Volume, by material and method

Se2Br2 (P21/c)
- calculated, r²SCAN+D4: 32.6 Å³/atom
- calculated, r²SCAN+rVV10: 31.52 Å³/atom
- measured: 32.36 Å³/atom (diffraction)

C6H18Cl2N18O4Zn (P3)
- calculated, r²SCAN+rVV10: 9.17 Å³/atom
- measured: 9.71 Å³/atom (296 K, diffraction)

C6H2Cl4 (P21/c)
- calculated, rVV10: 15.5 Å³/atom
- calculated, r²SCAN+rVV10: 15.1 Å³/atom
- calculated, LDA: 14.25 Å³/atom
- measured: 15.79 Å³/atom (200 K, diffraction)
- measured: 15.63 Å³/atom (150 K, diffraction)

C6H6Br2O3 (C2/c)
- calculated, r²SCAN+rVV10: 11.96 Å³/atom
- measured: 12.82 Å³/atom (293 K, diffraction)

C20H28Br2O4 (P21/c)
- calculated, optB88-vdW: 9.509 Å³/atom
- calculated, HSE06+D3: 9.585 Å³/atom
- calculated, r²SCAN+D3(BJ): 9.488 Å³/atom
- calculated, rVV10: 9.395 Å³/atom
- measured: 9.72 Å³/atom (100 K, diffraction)

C2H3Cl3GaN (Pnma)
- calculated, r²SCAN+rVV10: 17.92 Å³/atom
- measured: 18.70 Å³/atom (173 K, diffraction)

Al2(C8H22N2)(PO4)2F2 (P-1)
- calculated, r²SCAN+rVV10: 9.15 Å³/atom
- calculated, r²SCAN+D4: 9.25 Å³/atom
- measured: 9.65 Å³/atom (293 K, diffraction)

Th2FeB10 (Pbam)
- calculated, r2SCAN: 10.16 Å³/atom
- measured: 10.19 Å³/atom (diffraction)

C10H5BrCl2N2 (P21)
- calculated, r²SCAN+rVV10: 12.8 Å³/atom
- measured: 13.20 Å³/atom (110 K, diffraction)

K3Sc(PO4)2 (P-3)
- calculated, r²SCAN+rVV10: 13.7 Å³/atom
- calculated, r2SCAN: 13.96 Å³/atom
- measured: 13.99 Å³/atom (293 K, diffraction)

Mg4Rh7As6 (Im-3m)
- calculated, revTPSS: 15.37 Å³/atom
- calculated, r2SCAN: 15.54 Å³/atom
- calculated, PBE: 15.9 Å³/atom
- measured: 15.43 Å³/atom (diffraction)

huntite-type ErFe3(BO3)4 (R32)
- calculated, r²SCAN+U: 9.91 Å³/atom
- calculated, PBE+U: 10.18 Å³/atom
- calculated, PBE: 10.17 Å³/atom
- measured: 10.03 Å³/atom (296 K, diffraction)